crystal & symmetry & system & measured & theory & result \\
\hline
Cd$_{30}$Hg$_4$Te & #1 & - & - & r²SCAN+rVV10 & cell volume per atom 22.5 Å3/atom \\
Cl$_6$MgSr$_2$ & #147 & - & - & DFT-HSE06 & calculated direct gap E$_g$^dir 6.51 eV \\
phi-AgIn$_2$ & #140 & - & - & DFT-r2SCAN & modulus of rigidity (G) 15 GPa; elastic modulus 42 GPa \\
CuPbPt$_6$(331) slab & #225 & - & - & r²SCAN+rVV10 & specific surface energy 1.75 J/m² \\
CoNi$_2$Si$_6$ & #164 & - & - & DFT-r2SCAN & ρ 5.01 g/cm³; energy above the convex hull of competing phases -10 meV per atom; cohesive energy (E$_{coh}$) 5.08 eV per atom; DOS(E$_F$) 0.12 per eV per atom \\
BaLaPd$_2$ & #11 & - & - & DFT-r2SCAN & ρ 7.23 g/cm³; energy above the convex hull of competing phases 8 meV per atom; cohesive energy (E$_{coh}$) 4.25 eV per atom; DOS(E$_F$) 0.56 per eV per atom \\
AlCsTe$_2$ & #122 & - & - & HSE06+D3 & formation enthalpy -0.90 eV per atom \\
Al$_5$FeHf$_2$Ir$_3$Os$_6$Ta$_2$Zr & #1 & - & - & DFT-r2SCAN & ρ 15.02 g/cm³; energy above the convex hull of competing phases 46 meV per atom; cohesive energy (E$_{coh}$) 7.08 eV per atom \\
BeBiHSr & #186 & - & - & DFT-r2SCAN & cell volume per atom 20.8 Å3/atom \\
AlBa$_2$LiO$_4$ & #36 & - & - & DFT-r2SCAN & magnetic moment per atom 0.00 μB per atom \\
M-type gadolinium tantalate & #15 & - & GdTaO4 (P2/c): volume = 12.61 Å³/atom (diffraction) & DFT-r2SCAN & cell volume per atom 12.6 Å3/atom \\
Pb$_2$RhRu$_2$Ti$_4$ & #139 & - & - & DFT-r2SCAN & formation enthalpy -0.47 eV per atom \\
Ag$_2$O$_{48}$Sr$_{16}$Ti$_{11}$Zr$_3$ & #1 & - & - & r²SCANh & calculated E$_g$ 1.63 eV \\
FeNi$_{19}$O$_{20}$ & #2 & - & - & r²SCAN+U & magnetic moment per atom 0.05 μB per atom \\
Cs$_2$F$_3$O$_3$SrTa & #160 & - & - & DD-RSH-CAM with spin-orbit coupling & calculated DD-RSH-CAM minimum direct gap minus fundamental gap 0.00 eV \\
HgK$_2$Te & #225 & - & - & an optimally tuned hybrid (PBE-based, with a spin-orbit correction) & calculated E$_g$,dir − E$_g$,fund (OT hybrid functional) 0.00 eV \\
Co$_3$Ni$_2$Pd(131) slab & #12 & - & - & DFT-r2SCAN & workfunction 4.85 eV \\
La$_{32}$Sn$_{23}$ & #82 & elements: metals & - & DFT-r2SCAN & minimum anti-site pair energy 3.37 eV \\
HfNi$_5$ & #191 & - & - & DFT-r2SCAN & calculated E$_g$ 0.00 eV \\
Cs$_2$CuSbSe$_4$ & #82 & - & - & DFT-HSE06 & cell volume per atom 34.5 Å3/atom \\
Cu$_4$SiTe$_4$ & #62 & - & - & DFT-r2SCAN & magnetic moment per atom 0.00 μB per atom \\
TiV5C3 & C2/m & (112) surface & - & r²SCAN+rVV10 & workfunction 3.58 eV \\
La2Ir2O & Fd-3m & (110) surface & - & DFT-r2SCAN & specific surface energy 1.17 J/m² \\
BaCa(O2)2 & Pca21 & - & - & DFT-r2SCAN & formation enthalpy -2.08 eV per atom \\
Bi$_2$Mg$_3$O$_6$ & #12 & - & - & DFT-r2SCAN & ρ 5.03 g/cm³; energy above the convex hull of competing phases 167 meV per atom; cohesive energy (E$_{coh}$) 4.47 eV per atom \\
Cu$_{17}$Ge$_7$Hg$_7$PS$_{32}$ & #111 & - & - & r²SCANh & magnetic moment per atom 0.00 μB per atom \\
zinc oxide & #216 & - & band gap = 3.27 eV (zinc blende) & DFT-HSE06 & calculated E$_g$ 2.42 eV \\
B$_{16}$Hg$_2$Ta$_5$Ti$_2$W$_2$(0001) slab & #166 & - & - & the study of adsorption in HSE06 (starting from r²SCAN's structures) & HSE06 ΔE$_{ads}$(O) 2.51 eV \\
magnesium arsenide & #122 & - & Mg3As2 (Pn-3m): volume = 22.70 Å³/atom (diffraction) & r²SCAN+rVV10 & cell volume per atom 23.6 Å3/atom \\
Al$_9$AuGa$_2$Ti$_4$ & #139 & - & - & DFT-r2SCAN & ρ 5.20 g/cm³; energy above the convex hull of competing phases 2 meV per atom; cohesive energy (E$_{coh}$) 4.23 eV per atom; DOS(E$_F$) 0.37 per eV per atom \\
Rb5Li4CuMg2Zn3TeS9 & P1 & P on S's site & - & r²SCAN+rVV10, against HSE06's band edges & deepest defect level measured from the nearest band edge 1.06 eV; depth of the donor charge transition level from the CBM 3.11 eV; E$_A$ − E$_V$ of the dopant 1.06 eV \\
PoRu$_2$Te$_3$ & #148 & - & - & r²SCAN+rVV10 & magnetic moment per atom 0.00 μB per atom \\